compound & symmetry & system & method & remark & result & observed \\
\hline
TaNbC2 & P4/mmm & - & PBE & without LO-TO splitting & maximum zone-center phonon frequency (no LO-TO splitting) 606 cm^-1 & - \\
trigonal C2 Pt1 Rb2 & P-3m1, #164 & - & PET-OMAD-S (machine-learned potential) & - & average κ_L at 300 K 5.721 W m-1 K-1; lattice thermal conductivity perpendicular to the c axis at 300 K 1.328 W m-1 K-1; κ_L along the c axis at 300 K 14.51 W m-1 K-1; directionally averaged lattice thermal conductivity at 300 K without isotope scattering 5.777 W m-1 K-1 & - \\
Cd1 Te1 & - & +2% biaxial strain in the (001) plane & LAK & - & V/N 38 Å3/atom & unstrained Cd1 Te1 (F-43m): volume = 34.01 Å³/atom (diffraction) \\
marcasite FeS2 & Pnnm & - & PET-OMAD-S (machine-learned potential) & - & V/N 13 Å3/atom & volume = 13.61 Å³/atom (diffraction) \\